Sr2PtSi3 [Fmmm, orthorhombic] | DFT (r2SCAN) | net spin moment 0.00 μ_B/atom
Tb2O3 [C2/m] | hybrid DFT (HSE06) (remark: 4f levels left out) | calculated smallest direct gap 5.74 eV [lab value: Tb2O3 (Ia-3): band gap 3.8 eV (optical edge)]
KNa2Ag2F5 [R3m] | r²SCAN+U | calculated E_gap 2.11 eV
Tl4(CO3)Cl2 [Amm2, orthorhombic] | DFT (PBEsol) | cell volume per atom 22.3 Å³/atom
YIr2In7 [I4/mmm, tetragonal] | DFT (r2SCAN) | enthalpy of formation -0.41 eV atom⁻¹
rock-salt VC [Fm-3m, cubic] | r²SCAN+rVV10 | enthalpy of formation -0.56 eV atom⁻¹ [lab value: formation enthalpy -100.83 kJ/mol (298 K)]
CdGeN2 [Pna21, orthorhombic] | an optimally tuned hybrid (PBE-based) | tuned fraction of short-range exact exchange 19.6 % | ⟨r²⟩ − ⟨r⟩² of the Wannier function used for tuning 1.59 Å²
ZrMnFeIr5 [I4mm, tetragonal] | DFT (r2SCAN) | largest local moment 3.38 Bohr magnetons | saturation magnetisation μ_0M_s 0.03 T | abs(P(EF)) 16 % | E(lowest non-FM order) − E(FM) -142.5 meV per magnetic atom
RuGa2 [P6222, hexagonal], spin polarization neglected | DFT (r2SCAN) | enthalpy of formation -0.41 eV atom⁻¹ [lab value: RuGa2 (Fddd): formation enthalpy -123 kJ/mol (powder, high-temperature direct synthesis calorimetry)]
LiCa3Ag2As3 [Amm2, orthorhombic] | DFT (PBE) | net spin moment 0.00 μ_B/atom
Li3AsF6 [C2/m, monoclinic] | DFT (r2SCAN) | cell volume per atom 11.4 Å³/atom
TiPdP [P-62m, hexagonal] | DFT (r2SCAN) | ρ_calc 7.12 g cm⁻³ | cohesive energy 5.03 eV atom⁻¹ | DOS(EF) 0.47 per eV per atom
AgMnF4 [I41md, tetragonal] | DFT (PBE) | net spin moment 0.67 μ_B/atom
LaFe3Ge [Cm] | DFT (r2SCAN) | cell volume per atom 17.9 Å³/atom
KNa2TlBr4 [Imma] | r²SCAN+rVV10 | calculated E_gap 3.71 eV
SrBi3 [Pm-3m] | DFT (r2SCAN) | enthalpy of formation -0.48 eV atom⁻¹